Benchmark for Pr2NiO4 (P42/ncm)

Lattice constant c
- calculated, PBE+U: 12.29 Å
- lab: 12.17 Å (diffraction)

Lattice constant a
- calculated, PBE+U: 5.573 Å
- lab: 5.49 Å (diffraction)

Volume
- calculated, r²SCAN+U: 13.39 Å³/atom
- calculated, PBE+U: 13.64 Å³/atom
- lab: 13.10 Å³/atom (diffraction)